Computed values

WC run on LaSrO4 [Cm] finished: average volume per atom = 15.8 A^3/atom
DFT-PBEsol run on Ga2Fe [Pmmm] finished: average volume per atom = 14.8 A^3/atom
DFT (r2SCAN) run on ZrAgZn4 [F-43m] finished: average volume per atom = 15.9 A^3/atom
PET-OMat-S (machine-learned potential) run on Cu4ZrIn [F-43m] finished: average volume per atom = 14.9 A^3/atom
HISS+SOC run on Al2Cd3ZnSrBaSi2 [P1] finished: average volume per atom = 23.0 A^3/atom
DFT-PBEsol run on ZnAu2CaSr [Imm2] finished: average volume per atom = 23.8 A^3/atom
r2SCAN+rVV10 run on Sc2NiO [R3m] finished: average volume per atom = 13.7 A^3/atom
hybrid DFT (HSE06) run on ordered In0.75Ga0.25Te [Cmcm] finished: average volume per atom = 32.4 A^3/atom
MACE-MPA-0+D3(BJ) (machine-learned potential) run on LiBO2 [C2/c] finished: average volume per atom = 9.7 A^3/atom; vs measured: LiBO2 (P21/c): volume = 9.26 Å³/atom (diffraction)
hybrid DFT (HSE06) run on AlCd2AgS4 [I-42m] finished: average volume per atom = 23.4 A^3/atom
hybrid DFT (HSE06) run on Al6P2AsSb3 [P3m1], +3% biaxial strain in the (11-20) plane finished: average volume per atom = 26.2 A^3/atom
PET-OMat-S (machine-learned potential) run on Y2S2Te [P-3m1] finished: average volume per atom = 26.7 A^3/atom
hybrid DFT (HSE06) run on BaNaMg2In2 [P-3m1] finished: average volume per atom = 30.8 A^3/atom
MACE-MPA-0 (machine-learned potential) run on Pb3SnO6 [R-3] finished: average volume per atom = 15.1 A^3/atom
MS-B86bl run on Ru2LaSiAs [I4mm], +0.5% biaxial strain in the (001) plane finished: average volume per atom = 18.1 A^3/atom
DFT (r2SCAN) run on Zr2VAl3 [R-3m], -1.2% uniaxial strain along [0001] finished: average volume per atom = 17.6 A^3/atom
DFT (r2SCAN) run on ZnHgCd2Se4 [Cm], -1.6% biaxial strain in the (001) plane finished: average volume per atom = 27.0 A^3/atom
r2SCAN+rVV10 run on AuC2N3 [Cmcm], +1.2% biaxial strain in the (001) plane finished: average volume per atom = 13.8 A^3/atom
hybrid DFT (HSE06) run on GaNaAs [C2/m] finished: average volume per atom = 23.4 A^3/atom
TM run on AgTiZr [I4mm], +1% uniaxial strain along [100] finished: average volume per atom = 18.9 A^3/atom
DFT-PBEsol run on L10 CuAu [P4/mmm], -1% uniaxial strain along [100] finished: average volume per atom = 14.2 A^3/atom; vs measured: unstrained CuAu (P4/mmm): volume = 14.39 Å³/atom (diffraction)
hybrid DFT (HSE06) run on cubic FeNaCs2Cl6 finished: average volume per atom = 28.5 A^3/atom; vs measured: volume = 27.64 Å³/atom (300 K, diffraction)
SOGGA run on stannite SnHgCu2Te4, +2.25% biaxial strain in the (001) plane finished: average volume per atom = 29.5 A^3/atom
PET-MAD-S 1.6 (machine-learned potential) run on ordered Rb0.8K0.2H [R-3m] finished: average volume per atom = 25.8 A^3/atom
optB88-vdW run on PtZn [Pm-3m] finished: average volume per atom = 14.8 A^3/atom; vs measured: PtZn (P4/mmm): volume = 14.40 Å³/atom (diffraction)
DFT (r2SCAN) run on Be3HgS4 [P-43m] finished: average volume per atom = 17.1 A^3/atom
DFT-PBEsol run on Zr2Zn3Ge [Pmm2] finished: average volume per atom = 16.6 A^3/atom
vdW-DF3-opt2 run on Ba3SSe2 [P-3m1] finished: average volume per atom = 34.7 A^3/atom
MACE-MPA-0 (machine-learned potential) run on As2O3 [P31c], at 7.5 GPa finished: average volume per atom = 13.2 A^3/atom; vs measured: As2O3 (P21/c) at ambient pressure: volume = 16.56 Å³/atom (diffraction)
DFT (LDA) run on KMgBi [P4/nmm], at 2 GPa finished: average volume per atom = 29.6 A^3/atom
HISS+SOC run on ordered In0.5Al0.5P [I-42d], +3% biaxial strain in the (001) plane finished: average volume per atom = 23.2 A^3/atom
optB88-vdW run on W3Te4S2 [P1] finished: average volume per atom = 24.5 A^3/atom